Calculated properties

Ni<sub>5</sub>F<sub>12</sub> (nickel fluoride) (Cmmm) by r2SCAN+U -> volumetric mass density 4.59 g/cc, ΔE vs. competing phases 27 meV atom⁻¹
lead hydroxide iodide (Pb(OH)I) (C2/m) by r2SCAN meta-GGA -> ΔH<sub>f</sub> -1.0 eV/atom
β-gallium monosulfide by a fit to the RPA's screening (on r2SCAN's bands) -> reciprocal screening length 1.24 Å⁻¹
NaMg2PBr2 (R-3m) by r2SCAN+rVV10 -> net spin moment 0.0 Bohr magnetons per atom
LuCuMg<sub>3</sub>S<sub>5</sub> (lutetium copper magnesium sulfide) (Imm2) by r2SCAN meta-GGA -> V/N 18 Å³/atom
PbFCl-type LaSeF (P4/nmm) by HSE06 hybrid DFT -> net spin moment 0.0 Bohr magnetons per atom
iron orthovanadate (FeVO<sub>4</sub>) (P2<sub>1</sub>/c) by r2SCAN+U -> V/N 16 Å³/atom; vs experiment: FeVO4 (Cmcm): volume = 11.86 Å³/atom (diffraction)
2H-copper(I) chromite by r2SCAN meta-GGA -> theoretical E<sub>g</sub>^dir 2.16 eV; vs experiment: CuCrO2 (R-3m): smallest direct gap = 3.24 eV (powder, 295 K, diffuse reflectance)
MgPo (P63mc) by an optimally tuned hybrid with spin-orbit coupling -> theoretical band-gap energy 1.7 eV
hafnium fluoride (HfF<sub>4</sub>) (I4/mmm) by r2SCAN meta-GGA -> ΔH<sub>f</sub> -3.9 eV/atom; vs experiment: HfF4 (monoclinic, C2/c): formation enthalpy = -461.4 kcal/mol (298 K)
La<sub>5</sub>Lu<sub>3</sub>Hf<sub>8</sub>O<sub>28</sub> (lanthanum lutetium hafnium oxide) (Pm) by r2SCANh -> net spin moment 0.0 Bohr magnetons per atom
LiCa<sub>10</sub>La intermetallic (P4/mmm) by r2SCAN meta-GGA -> maximum local magnetic moment 0.56 Bohr magnetons, volume magnetization μ<sub>0M</sub> 0.03 T, magnitude of the spin polarization at the Fermi level 2 %, min(E<sub>non</sub>-FM) − E<sub>FM</sub> 0.0 meV per magnetic atom
ilmenite iron titanium trioxide by r2SCAN+rVV10 -> ΔH<sub>f</sub> -2.6 eV/atom; vs experiment: formation enthalpy = -1237 kJ/mol (298 K, Kubaschewski's thermochemical tables)
Sn<sub>3</sub>PS<sub>4</sub>Cl<sub>3</sub> (R3) by HSE06+D3 -> theoretical E<sub>g</sub>^dir 3.42 eV, volumetric mass density 3.30 g/cc, ΔE vs. competing phases 101 meV atom⁻¹
TlAsTeO<sub>6</sub> (Imma) by r2SCAN meta-GGA -> theoretical band-gap energy 1.4 eV
Te<sub>4</sub>I<sub>3</sub>Cl (P-1) by HSE06 hybrid DFT -> theoretical E<sub>g</sub>^dir 1.81 eV